When Lu$_2$MoO$_6$ (No. 121) is calculated with r²SCAN, the bulk modulus is 144 GPa.
When TlZnSbF$_6$ (No. 143) is calculated with r²SCAN, the formation energy is -2.34 eV per atom.
We ran r²SCAN shifted to the HSE06 gap on KNaNdTaO$_5$ (No. 129) and found that its refractive index at 589 nm (across c) is 1.86 and its refractive index at 589 nm (along c) is 1.85.
We ran r²SCAN on Zr$_6$CuIn$_2$ (No. 189) and found that its quadrupole coupling size (In) is 317 MHz and its highest NQR line (In) is 52.9 MHz.
We ran r²SCAN on chalcopyrite silver aluminum sulfide and found that its bulk modulus is 70 GPa.
When Ni5Pd6Cu (Immm) is calculated with r²SCAN, the magnetisation is 0.47 T and the spin polarisation at Fermi level is -76 %.
When langbeinite (sulfate of potash magnesia) is calculated with r²SCAN, the volume is 12.9 Å³ per atom. Experimentally, it has a volume of 12.84 Å³/atom (diffraction).
When C$_{26}$H$_{36}$N$_4$O$_8$Zn (No. 2) is calculated with r²SCAN+rVV10, the elastic constant (C24) is -3.2 GPa, the elastic constant (C25) is 0.5 GPa, the elastic constant (C26) is -2.4 GPa, the elastic constant (C34) is -10.7 GPa, the elastic constant (C35) is -3.2 GPa and the elastic constant (C36) is 3.3 GPa.
We ran r²SCAN+rVV10 on Cs$_2$CeUSe$_6$ (No. 225) and found that its energy above hull is 66 meV/atom, its cohesive energy is 4.32 eV/atom, its density is 5.63 g/cm³ and its formation energy with spin-orbit coupling is -1.524 eV/atom.
We ran r²SCAN shifted to the HSE06 gap on CuTaO3 (Pnma) and found that its refractive index at 589 nm (along a) is 2.98, its refractive index at 589 nm (along b) is 2.81 and its refractive index at 589 nm (along c) is 3.01.
We ran r²SCAN on Fr$_2$KLaF$_6$ (No. 225) and found that its electrons per atom (filled shells, F 2p) is 5.7 and its band centre from the valence band top (filled shells, F 2p) is -0.65 eV.
We ran r²SCAN on Ti2CoPd (P4/mmm) and found that its elastic constant (C11) is 201 GPa, its elastic constant (C12) is 130 GPa, its elastic constant (C13) is 139 GPa, its elastic constant (C33) is 216 GPa, its elastic constant (C44) is 68.2 GPa and its elastic constant (C66) is 63.1 GPa.
We ran r²SCAN on molybdenum digermanide (No. 180) and found that its resistivity times mean free path along worst axis is 513 ×10⁻¹⁶ Ω m².
When C9H20O4S2 (P-1) is calculated with r²SCAN+rVV10 shifted to the HSE06 gap, the onset of direct absorption at 1 per μm is 7.86 eV, the computed onset above band gap is 0.61 eV, the onset of direct absorption at 10 per μm is 8.49 eV, the direct absorption at 589 nm is 0.00 per μm and the efficiency of an ideal solar cell 0.5 μm thick by direct absorption is 0.0 %.
When TlPbYBr$_6$ (No. 163) is calculated with r²SCAN+rVV10, the mean Bader basin volume (Tl) is 33.2 Å³, the mean Bader basin volume (Pb) is 25.4 Å³, the mean Bader basin volume (Y) is 14.8 Å³ and the mean Bader basin volume (Br) is 41.7 Å³.
We ran r²SCAN on Pd$_9$CuSb$_2$ (No. 123) and found that its colour CIELAB (L*) is 84, its colour CIELAB (a*) is 0.00, its colour CIELAB (b*) is 1 and its colour CIELAB (C*) is 1.
We ran r²SCAN on Ca$_6$Pd$_2$Si (No. 189) and found that its interband ε2 (3 eV) is 7.2 and its interband ε2 (5 eV) is 3.1.
We ran r²SCAN on Nb2GaC (R3m) and found that its field gradient Vzz (Ga) is -13.5 ×10²¹ V/m², its field gradient's asymmetry (Ga) is 0.00, its quadrupole coupling size (Ga) is 55.7 MHz, its highest NQR line (Ga) is 27.9 MHz, its field gradient Vzz (C) is 0.18 ×10²¹ V/m² and its field gradient's asymmetry (C) is 0.00.
When C16H17N5O2 (Cc) is calculated with r²SCAN+rVV10 shifted to the HSE06 gap, the refractive index at 589 nm (at 37° from c) is 1.77, the refractive index at 589 nm (along b) is 1.79 and the refractive index at 589 nm (at 43° from a) is 2.06.
We ran r²SCAN on La$_2$Ga$_3$Ge (No. 187) and found that its absorption of a small sphere in water (400 to 700 nm) is 15 μm²/μm³ and its absorption of a small sphere in water (700 to 1350 nm) is 4.3 μm²/μm³.
We ran r²SCAN on PaOsSn (No. 189) and found that its electrons per atom (filled shells, Pa 6d) is 3.1, its band centre from the Fermi level (filled shells, Pa 6d) is -3.16 eV, its electrons per atom (filled shells, Pa 5f) is 1.6, its band centre from the Fermi level (filled shells, Pa 5f) is -1.64 eV, its electrons per atom (filled shells, Os 5d) is 7.0 and its band centre from the Fermi level (filled shells, Os 5d) is -2.67 eV.
We ran r²SCAN on HfRuAl$_3$ (No. 221) and found that its quadrupole coupling size (Ru) is 31.1 MHz and its highest NQR line (Ru) is 9.32 MHz.
We ran r²SCAN on Ca$_3$Co(CN)$_3$ (No. 176) and found that its electron mass (in the ab plane) is 0.77 m_e and its electron mass (along c) is 1.4 m_e.
When La$_2$C$_2$Te (No. 15) is calculated with r²SCAN, the bulk modulus is 66 GPa.
We ran r²SCAN on La$_2$NiSi (No. 160) and found that its mean Bader charge (La) is 0.98 e, its mean Bader charge (Ni) is -0.93 e and its mean Bader charge (Si) is -1.01 e.
When C$_9$H$_7$NO$_4$ (No. 4) is calculated with r²SCAN+rVV10, the hole mass (at 2° from a) is 2.7 m_e and the hole mass (at 2° from the normal to the ab plane) is 48 m_e.
When CrMnAl$_4$ (No. 123) is calculated with r²SCAN, the site moments (Cr) is -2.22 μB and the site moments (Mn) is 3.00 μB.
We ran HSE06 on Rb3TaTeSe3 (R3m) and found that its computed band gap is 2.87 eV.
We ran r²SCAN on Ta$_3$PtN (No. 63) and found that its absorption of a small sphere in water (400 to 700 nm) is 12 μm²/μm³ and its absorption of a small sphere in water (700 to 1350 nm) is 4.3 μm²/μm³.
When wurtz-stannite Cu$_2$MnSiSe$_4$ is calculated with r²SCAN, the distance to the next valence band of its spin is 0.05 eV.
We ran r²SCAN on Sc$_3$Hf$_2$ (No. 15) and found that its volume is 23.4 Å³ per atom.
We ran r²SCAN on ScNbCoRu (No. 99) and found that its interband ε2 (3 eV) is 22 and its interband ε2 (5 eV) is 14.